DFT results

crystal; symmetry; case; functional; remark; result; experiment
tetragonal Co2LaB2; I4/mmm, tetragonal; neutral B vacancy defect, 25-atom host supercell, chemical potentials taken from the elemental phases; PET-OMat-S (machine-learned potential); -; formation energy 2.00 eV; -
trigonal PdMnTe2; P-3m1, trigonal; (11-20) surface plane, d_slab = 4.1 Å; PW91; -; magnetic moment 0.79 μB per atom; -
tetragonal Th4As3PTe4; I-42m, tetragonal; -; PBEsol; -; calculated band gap 0.00 eV; -
LaZnO2; P4/mmm; -; PBE; -; volume 14.2 Å³ per atom; -
Na3PS4; -; slab model of the (001) surface, roughly 14 angstroms thick, using the ordered phase's crystallographic axes; WC; -; calculated smallest direct gap 2.372 eV; -
InAs; -; slab model of the (110) surface, thickness ≈ 9 Å; HSE06@PBE; -; electron affinity 3.82 eV; -
trigonal Bi2NiPd; P-3m1, trigonal; (11-20) surface plane, d_slab = 6.3 Å; PBE; doubtful: it includes the strain energy of another functional's geometry; surface energy 0.84 J/m²; -
ordered BiSbSe0.5Te2.5; -; two-dimensional structure; r2SCAN+D3(BJ); doubtful; electron affinity 4.47 eV; -
hexagonal BN; P-6m2, hexagonal; two-dimensional structure, layer count 4; LDA; -; hole mass (harmonic mean over directions) 0.908 m_e; -
trigonal ordered Ga0.5Al0.5BN2; P3m1, trigonal; O atom occupying a N lattice site (next to 1 B), site fraction 1/16; LDA; -; "lattice constant a 2.817 Å; lattice constant c 9.537 Å; mean distance from the doped site to its nearest neighbour 1.429 Å; change in volume per atom -0.195 %"; -
CaCuP; P63/mmc; (11-20) surface, 6.0 Å film; r2SCAN; -; electron affinity 3.42 eV; -
tetragonal ordered ZnTe0.5Se0.5; P-4m2, tetragonal; -; PET-OMAD-S+D3(BJ) (machine-learned potential); -; volume 24.3 Å³ per atom; -
tetragonal Ag3Li; I4/mmm, tetragonal; (100) surface plane, d_slab = 3.9 Å; LDA; -; calculated band gap 0.00 eV; -
rhombohedral LiAgCl2; R-3m, rhombohedral; (10-10) surface plane, d_slab = 4.3 Å; PBEsol; -; ionization energy 5.27 eV; -
orthorhombic MoW2Si6; C222, orthorhombic; (001) surface plane, d_slab = 19.9 Å; PBEsol; doubtful: it includes the strain energy of another functional's geometry; surface energy 2.26 J/m²; -
cubic KBH4; F-43m, cubic; (110) surface plane, d_slab = 7.1 Å; HSE06+D3(BJ); -; electron affinity 1.10 eV; -
monoclinic ordered Hg0.125Zn0.875Se0.875S0.125; Pm, monoclinic; -; SevenNet-l3i5 (machine-learned potential); -; "shear modulus (Hill average) 19.92 GPa; Young's modulus (Hill average) 53.38 GPa; highest zone-centre vibration of the computed cell 274.7 cm⁻¹; energy of mixing from HgZn7S8 and HgZn7Se8 in the Pm structure 3.111 meV/atom"; -
β-GaS; -; two-dimensional structure, layer count 4; PBE0@PBE; -; ionization energy 6.54 eV; GaS (P63/mmc): ionisation energy = 6.5 eV
B2NAs; P3m1; -; LDA; -; "density of states within about 0.4 eV of the Fermi level 0.062 states/eV per atom; highest zone-centre vibration of the computed cell 959.9 cm⁻¹"; -
Sb; -; slab model of the (0001) surface, thickness ≈ 15 Å; LDA; doubtful; density of states within about 0.2 eV of the Fermi level 0.127 states/eV per atom; -
fcc Co; -; -; WC; -; "density of states within about 0.4 eV of the Fermi level 1.162 states/eV per atom; spin polarisation near the Fermi level -65.27 %; largest spin moment on one atom 1.688 μB"; Co (cubic close-packed (fcc), nanocrystalline, Fm-3m): ordered moment = 1.8 μB (film, 21.6 nm, for Co, 300 K, SQUID magnetometry)
rutile SnO2; P42/mnm; (001) surface, 8.0 Å film; PBEsol; -; ionization energy 6.46 eV; SnO2 (P42/mnm): ionisation energy = 7.9 eV (valence band maximum relative to vacuum)
InAlTe3; R-3; Pb substituting for Al, 1 in 6; SevenNet-l3i5 (machine-learned potential); -; substitution energy 0.51 eV; -
cubic SnBaO3; Pm-3m, cubic; -; PBEsol; -; "lattice constant a 4.129 Å; density 7.174 g/cm³; mean distance to the nearest neighbour 2.235 Å; mean distance from Sn to its 6 nearest neighbours 2.064 Å"; a = 4.117 Å (cubic), density = 7.232 g/cm³ (perovskite type, X-ray cell volume)
monoclinic GaLuO3; C2/m, monoclinic; (001) surface plane, d_slab = 6.0 Å; PBEsol; doubtful; calculated band gap 2.00 eV; -
LaNiBN; P4/nmm; (001) surface, 7.5 Å film; r2SCAN; -; work function 2.05 eV; -
tavorite FeSO4F; C2/c, monoclinic; -; r2SCAN; not the ground state; volume 11.9 Å³ per atom; -
ordered InTe0.5Se0.5; -; two-dimensional structure; PBEsol; doubtful; electron affinity 4.11 eV; -
rhombohedral ordered Cs0.5K0.5Br; R-3m, rhombohedral; (11-20) surface plane, d_slab = 7.5 Å; PBE+D3(BJ); -; electron affinity 1.64 eV; -
LiAg2; P-3m1; (0001) surface, 20.5 Å film; rSCAN; -; work function 4.04 eV; -
trigonal TiSi3C4; P3m1, trigonal; (11-20) surface plane, d_slab = 6.3 Å; HSE06; -; calculated smallest direct gap 1.980 eV; -
Hf2Zr2P4ICl3; -; sheet; HSE06@PBE; doubtful: the step to a band edge, which was taken from another method's bands, may not hold here; calculated band gap 1.96 eV; -